At the PET-OMat-S (machine-learned potential) level, PdNi3Si4 (Pm, #6) (uniaxial [100] strain of -0.5%) shows a cell volume per atom of 13 A^3/atom.
According to PW91, ordered Zn0.5Cd0.5 (Pm-3m, #221) (at 1 GPa) has a cell volume per atom of 19 A^3/atom.
At the DFT-LDA level, copper indium oxide (P3m1, #156) (-1.5% biaxial strain parallel to (0001)) shows a cell volume per atom of 13 A^3/atom. In experiments on unstrained CuInO2 (R-3m), the volume is 13.60 Å³/atom (diffraction).
According to DFT (PBEsol), nickel (Fm-3m, #225) has a cell volume per atom of 10 A^3/atom. In experiments on Ni (Fm-3m), the volume is 10.94 Å³/atom (diffraction).
According to DFT (PBEsol), TiPdCo2Si4 (Pm, #6) (at 8 GPa) has a cell volume per atom of 12 A^3/atom.
According to DFT (PBEsol), AgCu2In (F-43m, #216) has a cell volume per atom of 15 A^3/atom.
At the PET-OMAD-S (machine-learned potential) level, ordered Ga0.25Al0.75Sb (Cm, #8) shows a cell volume per atom of 29 A^3/atom.
According to DFT (PBEsol), InGaPAs (Pm, #6) (-3% biaxial strain parallel to (100)) has a cell volume per atom of 23 A^3/atom.
At the MACE-MPA-0 (machine-learned potential) level, Nb2RuCo (P4/mmm, #123) (remark: doubtful: it relaxed to a cell whose proportions differ from the given one's by over 8%) shows a cell volume per atom of 15 A^3/atom.
At the DFT (PBEsol) level, Ge5Si9 (Imm2, #44) shows a cell volume per atom of 21 A^3/atom.
According to MACE-MPA-0 (machine-learned potential), hafnium silicate (P2_1/c, #14) has a cell volume per atom of 10 A^3/atom. As measured, HfSiO4 (I41/amd) has a volume of 10.73 Å³/atom (diffraction).
According to PET-OMAD-S (machine-learned potential), VTaC2 (R-3m, #166) (+2% biaxial strain parallel to (10-10)) has a cell volume per atom of 10 A^3/atom.
According to DFT (PBEsol), MnFe2Co (Pmmm) (-1.5% uniaxial strain along [100]) has a cell volume per atom of 11 A^3/atom.
According to DFT (r2SCAN), PtS (P42/mmc) (+3% biaxial strain in the (100) plane) has a cell volume per atom of 19 A^3/atom. Experiment gives unstrained PtS (P42/mmc) a volume of 18.36 Å³/atom (diffraction).
According to DFT (PBEsol), InGaS3 (R3c, #161) (+1.5% biaxial strain parallel to (0001)) has a cell volume per atom of 20 A^3/atom.
At the PW91 level, In2GaAlSbAs3 (Pmm2) shows a cell volume per atom of 28 A^3/atom.